With rVV10, we obtain for TiSnS4 [P2/m] a density of states within about 0.2 eV of the Fermi energy of 0.185 states/eV per atom.
With optB88-vdW, we obtain for ZrCoGa5 [P4/mmm] a density of states within about 0.2 eV of the Fermi energy of 0.383 states/eV per atom.
Calculations on LaCoAs [I4_1md] with GGA-PBEsol yield a density of states within about 0.2 eV of the Fermi energy of 1.000 states/eV per atom, a G_Hill of 40.70 GPa, a Young's modulus (Voigt–Reuss–Hill average) of 109.0 GPa, a single-crystal elastic constant C11 of 158.6 GPa, a single-crystal elastic constant C12 of 80.92 GPa and a single-crystal elastic constant C13 of 89.36 GPa.
Calculations on YSc2Pd3 [P4/mmm] (external pressure of 5 GPa) with AM05 yield a density of states within about 0.2 eV of the Fermi energy of 0.672 states/eV per atom.
With HSE, we obtain for Ti5MoRu4 [P4/mmm] a density of states within about 0.2 eV of the Fermi energy of 0.359 states/eV per atom.
Calculations on W2RuNi [P4/mmm] with WC yield a density of states within about 0.2 eV of the Fermi energy of 0.558 states/eV per atom and an average Fermi velocity of 4.900 10⁵ m/s.
With GGA-PBEsol, we obtain for La2FeTiSe6 [Fm-3m] a density of states within about 0.2 eV of the Fermi energy of 0.601 states/eV per atom and a spin polarization near E_F of -36.04 %.
With HSE, we obtain for RhPd3 [Cmmm] a density of states within about 0.2 eV of the Fermi energy of 1.052 states/eV per atom, an average Fermi velocity of 3.599 10⁵ m/s, a G_Hill of 70.91 GPa, a Young's modulus (Voigt–Reuss–Hill average) of 190.6 GPa, a ν (Hill average) of 0.344 and a polycrystalline longitudinal sound velocity of 4.969 km s⁻¹.
Calculations on Zr3Co2Cu [P4/mmm] with GGA-PBEsol yield a density of states within about 0.2 eV of the Fermi energy of 0.955 states/eV per atom.
Calculations on VC [P63/mmc] (started as wurtzite) with r²SCAN yield a density of states within about 0.2 eV of the Fermi energy of 0.652 states/eV per atom and an average Fermi velocity of 3.761 10⁵ m/s.
With HSE, we obtain for HgO [Pm-3m] (on the lattice of CdO) a density of states within about 0.2 eV of the Fermi energy of 0.256 states/eV per atom and an average Fermi velocity of 2.206 10⁵ m/s.
With GGA-PBEsol, we obtain for TaPd8 [I4/mmm] a density of states within about 0.2 eV of the Fermi energy of 0.784 states/eV per atom, a G_Hill of 75.68 GPa, a Young's modulus (Voigt–Reuss–Hill average) of 203.3 GPa, a single-crystal elastic constant C11 of 342.7 GPa, a single-crystal elastic constant C12 of 120.5 GPa and a single-crystal elastic constant C13 of 185.9 GPa.
Calculations on Rh8Ge [I4/mmm] with r²SCAN yield a density of states within about 0.2 eV of the Fermi energy of 1.431 states/eV per atom.
Calculations on Nd2NiO4 [I4/mmm] with r²SCAN yield a density of states within about 0.2 eV of the Fermi energy of 1.352 states/eV per atom, a spin polarization near E_F of 76.16 % and a largest atomic spin magnetic moment of 2.574 μB. As measured, Nd2NiO4 (P42/ncm) has an ordered moment of 3.2 μB (for Nd, at 1.5 K, by neutron diffraction, on a polycrystal).
With PBEsol+D3(BJ), we obtain for SrMg4Ge3 [P4/mmm] a density of states within about 0.2 eV of the Fermi energy of 0.194 states/eV per atom.
With optB88-vdW, we obtain for Pd2S3 [R-3m] a density of states within about 0.2 eV of the Fermi energy of 0.581 states/eV per atom, a G_Hill of 33.04 GPa, a Young's modulus (Voigt–Reuss–Hill average) of 86.76 GPa, a single-crystal elastic constant C11 of 133.2 GPa, a single-crystal elastic constant C12 of 68.64 GPa and a single-crystal elastic constant C13 of 54.29 GPa.
Calculations on B2 yttrium phosphide with MS2 yield a density of states within about 0.2 eV of the Fermi energy of 0.368 states/eV per atom.
With GAM, we obtain for ZrSeTe [Immm] (external pressure of 4.5 GPa) a density of states within about 0.2 eV of the Fermi energy of 0.861 states/eV per atom.
Calculations on Mn3P [Cmcm] (-2.4% axial strain in the [010] direction) with MS-B86bl yield a density of states within about 0.2 eV of the Fermi energy of 0.755 states/eV per atom, a spin polarization near E_F of 23.71 % and a largest atomic spin magnetic moment of 2.704 μB.
Calculations on V5Tl [Cmmm] with r2SCAN+SOC yield a density of states within about 0.2 eV of the Fermi energy of 0.706 states/eV per atom.
With SCAN, we obtain for Zr2WAl [P4/mmm] (using the Ti2WAl cell parameters) a density of states within about 0.2 eV of the Fermi energy of 0.532 states/eV per atom and an average Fermi velocity of 4.802 10⁵ m/s.
Calculations on ScPd2Cd [Fm-3m] with MS1 yield a density of states within about 0.2 eV of the Fermi energy of 0.533 states/eV per atom and an average Fermi velocity of 6.759 10⁵ m/s.
With r²SCAN, we obtain for ZnGa3 [P4/mmm] (+1% uniaxial strain along [110]) a density of states within about 0.2 eV of the Fermi energy of 0.371 states/eV per atom, an average Fermi velocity of 12.63 10⁵ m/s and an applied uniaxial stress (σ > 0 for tension) of 0.878 GPa.
With GGA-PBEsol, we obtain for Fe6GaTl [P4/mmm] (+1.5% biaxial strain in the (001) plane) a density of states within about 0.2 eV of the Fermi energy of 0.471 states/eV per atom, a spin polarization near E_F of -44.87 %, a largest atomic spin magnetic moment of 2.481 μB, a MAE per atom (> 0 for easy axis) of 0.038 meV per atom, a uniaxial magnetocrystalline anisotropy constant K_u (positive for easy axis) of 0.476 MJ/m³ and an element-resolved orbital moment for the most magnetic element of 0.066 μB.
Calculations on Au4InSb3 [Cmmm] (+1.5% biaxial strain in the (010) plane) with r²SCAN yield a density of states within about 0.2 eV of the Fermi energy of 0.437 states/eV per atom, a ΔE vs. the undeformed cell of 5.760 meV per atom and a mean biaxial stress (tension positive) of 2.542 GPa.
With GGA-PBEsol, we obtain for CaAu5Si2 [Immm] (+0.5% axial strain in the [010] direction) a density of states within about 0.2 eV of the Fermi energy of 0.320 states/eV per atom, a ΔE vs. the undeformed cell of 0.227 meV per atom and an applied uniaxial stress (σ > 0 for tension) of 0.759 GPa.
With HSE, we obtain for Ru2MoCrN4 [P-6m2] a density of states within about 0.2 eV of the Fermi energy of 0.627 states/eV per atom.
With mTASK, we obtain for LaRuPbSi [P2_1/m] (uniaxial [010] strain of +2%, laterally clamped) a density of states within about 0.2 eV of the Fermi energy of 0.328 states/eV per atom.
With rev-vdW-DF2, we obtain for AgCuS6 [C2/m] a density of states within about 0.2 eV of the Fermi energy of 0.351 states/eV per atom.
Calculations on a free-standing 2D crystal of niobium disulfide (-1% in-plane uniaxial strain perpendicular to the shortest lattice vector) with r²SCAN yield a density of states within about 0.2 eV of the Fermi energy of 0.617 states/eV per atom, a ΔE vs. the undeformed cell of 0.993 meV per atom and a 2D uniaxial stress σ (positive in tension) of -0.860 N/m.
With TM, we obtain for TaNbB3 [Amm2] (+1% uniaxial strain along [010]) a density of states within about 0.2 eV of the Fermi energy of 0.267 states/eV per atom.
With LDA+SOC, we obtain for MnNi2Al4 [R-3m] a density of states within about 0.2 eV of the Fermi energy of 0.704 states/eV per atom, a largest atomic spin magnetic moment of 1.528 μB and a maximum absolute m_orb over all atomic sites of 0.046 μB.